We ran PBE on Ag3Pt (No. 221) and found that its volume is 17.3 Å³ per atom.
We ran PBE on ordered CuIn0.5Al0.5O2(10-10) surface (No. 164) (10.8 Å film) and found that its average nearest-neighbor distance ⟨dNN⟩ is 1.901 angstrom, its film thickness (nucleus to nucleus) is 10.58 angstrom and its closest atom–atom distance is 1.831 angstrom.
We ran PW91 on ordered Hf0.5Ti0.5Si(100) surface (No. 31) (5.6 Å film) (remark: doubtful: it includes the strain energy of another functional's geometry) and found that its γ_surf is 1.82 J/m².
When the point defect Pb_In in delafossite silver indium oxide (1 in 7) is calculated with LDA, the calculated width of the largest electronic gap close to EF is 0.643 eV and the calculated E_gap (HOMO-LUMO) is 0.000 eV. In the lab, undoped AgInO2 (3-layer polytype, R-3m) shows a band gap of 2.05 eV (powder, diffuse reflectance).
When P substituting for As in Ca2AsH (P4/mmm) (1 in 8) is calculated with HSEsol, the calculated E_gap (HOMO-LUMO) is 0.108 eV.
We ran rVV10 on 1T-TiSSe (No. 156) and found that its density of states at the Fermi level is 0.214 states/eV per atom and its average vF is 2.908 10⁵ m/s.
When the (010) surface of Ta2As3P (Cm) (6.7 Å film) is calculated with MACE-MPA-0+D3(BJ) (machine-learned potential), the γ_surf is 2.15 J/m².
We ran MACE-MPA-0 (machine-learned potential) on In2Ga3AlP6 (No. 8) and found that its isotropic shear modulus μ (Hill approximation) is 38.06 GPa and its Young's modulus E in the Hill approximation is 98.16 GPa.
We ran r2SCAN on Hf2PS2Cl (No. 6) (remark: doubtful) and found that its CBM effective mass is 0.53 mₑ.
When moncheite (platinum ditelluride) is calculated with r2SCAN, the density of electronic states g(E) within roughly 0.4 eV on either side of the Fermi level is 0.353 states/eV per atom.
We ran SevenNet-0 (machine-learned potential) on the point defect Ni_Ag in AgCuIn4 (No. 97) (1 in 4) and found that its energy of substitution is -0.43 eV.
We ran PBEsol on the point defect Hf_W in TaWMoN3 (No. 156) (1 in 4) and found that its density of electronic states g(E) within roughly 0.4 eV on either side of the Fermi level is 0.382 states/eV per atom.
We ran PBEsol on ordered Ga0.4Al0.6P0.4As0.6(010) surface (No. 8) (5.9 Å film) and found that its γ_surf is 0.87 J/m².
We ran revPBE on ordered MgSi0.5Ge0.5O3 (No. 8) and found that its CBM effective mass is 0.36 mₑ.
We ran LDA on BeCdSSe (No. 160) and found that its a-axis length is 3.817 angstrom and its c is 19.05 angstrom.
When the neutral point defect Al_Mo in A15 Mo3Al (No. 223) (32-atom cell) is calculated with PBE, the density of electronic states g(E) within roughly 0.4 eV on either side of the Fermi level is 0.494 states/eV per atom.
When the point defect Co_Ag in RbAgO (No. 139) (1 in 12) is calculated with r2SCAN (remark: doubtful: it includes the strain energy of another functional's geometry), the energy of substitution is -0.43 eV.
When Sr2MgWO6 (I4/m) is calculated with r2SCAN, the calculated energy gap is 3.39 eV. Measurements on it find an optical gap of 3.6 eV (at room temperature, from the onset of optical absorption).
We ran PBEsol on ordered Cd0.5Zn0.5Se (No. 156) and found that its volume is 25.2 Å³ per atom.
We ran TPSS on ordered Ge0.5Si0.5O2 (No. 109) and found that its CBM effective mass is 0.34 mₑ.
We ran r2SCAN on the (010) surface of TiMo (Cmmm) (21.0 Å film) and found that its density of electronic states g(E) within roughly 0.2 eV on either side of the Fermi level is 1.110 states/eV per atom.
We ran PBEsol on the point defect Sn_Al (site 2 of 2) in ordered In0.5Ga0.5AlO3 (No. 146) (1 in 8) and found that its energy of substitution is 5.40 eV.
When rutile vanadium dioxide(001) surface (7.0 Å film) is calculated with PBEsol, the work function φ is 4.71 eV. Measurements on VO2 (P21/c) find a work function of 4.81 eV.
We ran r2SCAN+D3(BJ)-ATM on MoSeTe (No. 62) and found that its formation energy is -0.52 eV/atom.